DFT results

Formula & Symmetry & Case & Method & Remark & Result & experimental value \\
\hline
YSeO3F & P2_1/m, #11 & uniaxial strain ∥ [100]: +1.5% & r²SCAN & - & ΔE vs. the undeformed cell 1.671 meV atom⁻¹; tension-positive uniaxial stress 2.119 GPa & - \\
KMg3ZnPAs2 & Pmm2, #25 & - & PBEsol & doubtful & electron effective mass 0.22 m0 & - \\
KLuSe2 & P-3m1 & +2% biaxial strain in the (10-10) plane, other dimensions held & PBEsol & - & lowest optical phonon frequency at Γ (imaginary shown as negative) 70.06 cm⁻¹; direction-averaged optical dielectric constant 5.628; static refractive index n(0) averaged over directions 2.372 & - \\
Ba4GeP & P4/mmm, #123 & +1.8% shear deformation between [110] and [001] & r²SCAN & - & mean nearest-neighbor separation 3.369 Å; shortest P nearest-neighbour distance 3.359 Å; longest P–neighbour distance in the first coordination sphere 3.384 Å & - \\
Sb2S2Se & R-3m, #166 & at 3 gigapascals & LDA & - & computed lowest direct band-gap energy E_dir 0.192 eV & Sb2S2Se (alloy, Pnma): band gap = 1.42 eV (film, optical transmission) \\
ordered Mg0.75Hg0.25Te & P-43m, #215 & - & HSE06 & - & computed E_gap 1.95 eV & - \\
LiSnP & P3m1, #156 & - & HSE06 & - & computed lowest direct band-gap energy E_dir 2.229 eV & - \\
Cu2MnSiSe4 & I-42m & on the lattice of Cu2CdSiSe4 & PBEsol & - & maximum local spin moment 4.242 μB & - \\
MoCuAl & I4mm & - & r²SCAN & - & atomic volume 13.9 Å3/atom & - \\
Mg4Mn4Sn3Ge & I4mm & - & HSE06 & - & electronic DOS in a window of about ±0.4 eV centered on the Fermi energy 0.269 states/eV per atom; spin polarization P close to the Fermi level -16.55 %; maximum local spin moment 4.351 μB & - \\
LaFe2Si2 & I4/mmm, #139 & - & WC & - & lowest optical phonon frequency at Γ (imaginary shown as negative) 153.3 cm⁻¹ & - \\
CaRhGa3 & I4mm, #107 & - & PBEsol & - & electronic DOS in a window of about ±0.2 eV centered on the Fermi energy 0.502 states/eV per atom; shear modulus (VRH average) 24.25 GPa; VRH Young's modulus 65.94 GPa; elastic stiffness constant C11 101.8 GPa; elastic stiffness constant C12 49.06 GPa; elastic stiffness constant C13 74.32 GPa & - \\
ordered LaP0.5Sb0.5 & P4/mmm, #123 & - & LDA & - & lowest optical phonon frequency at Γ (imaginary shown as negative) 68.31 cm⁻¹ & - \\
CdZn4S2Te3 & R3m & -1.6% biaxial strain in the (10-10) plane & HSE06 & - & ε⊥ (normal to the (10-10) plane) 1.357 % & - \\
Hf2ZrAg & P4/mmm, #123 & cell parameters taken from Hf2NbAg & PBEsol & - & electronic DOS in a window of about ±0.2 eV centered on the Fermi energy 1.203 states/eV per atom; Fermi-surface average of vF 3.452 10⁵ m/s; Drude plasma energy ħω_p averaged over directions 5.238 eV; basal-plane Drude plasma energy ħω_p 5.615 eV; unscreened plasma frequency along c 4.387 eV; directionally averaged resistivity–mean free path product 7.720 10⁻¹⁶ Ω m² & - \\
CaIn2O4 & Cmcm, #63 & - & PBEsol & - & lowest optical phonon frequency at Γ (imaginary shown as negative) 51.67 cm⁻¹; direction-averaged optical dielectric constant 4.763; static refractive index n(0) averaged over directions 2.183 & - \\
NaCl-type InP & - & - & PET-OMat-S (machine-learned potential) & without LO-TO splitting & ω_max(Γ) 131 cm⁻¹ & InP (zincblende, F-43m): highest zone-centre phonon = 308.2 cm⁻¹ (4.2 K, quoted from earlier work) \\
YScIn2N4 & P4mm, #99 & - & LC-ωPBE & - & computed E_gap 6.38 eV & - \\
InGa2SbAs2 & Cm & - & r²SCAN & - & atomic volume 26.6 Å3/atom & - \\
Cu5Si & P-62m, #189 & uniaxial strain ∥ [11-20]: -1% & r²SCAN & - & lowest optical phonon frequency at Γ (imaginary shown as negative) 116.3 cm⁻¹ & - \\
Mg2TeSe & P4/mmm & 1 + 1 superlattice & WC & doubtful & hole effective mass mh* harmonically averaged over directions 0.322 m0 & - \\
NiPd2Pt3Sb6 & R-3, #148 & - & PBEsol & - & electronic DOS in a window of about ±0.4 eV centered on the Fermi energy 0.509 states/eV per atom; shear modulus (VRH average) 35.43 GPa; VRH Young's modulus 97.51 GPa; highest phonon frequency at q = 0 for the cell used in the calculation 213.8 cm⁻¹; mixing enthalpy with respect to P-3m1 NiPtSb2 and P-3m1 PdPtSb2 10.43 meV atom⁻¹; νH 0.376 & - \\
ScSnO2 & R-3m, #166 & - & PBEsol & - & ρ(300 K) 11.5 micro-ohm cm & - \\
Y2BiO2 & I4/mmm & - & LDA & - & electronic DOS in a window of about ±0.4 eV centered on the Fermi energy 0.118 states/eV per atom & - \\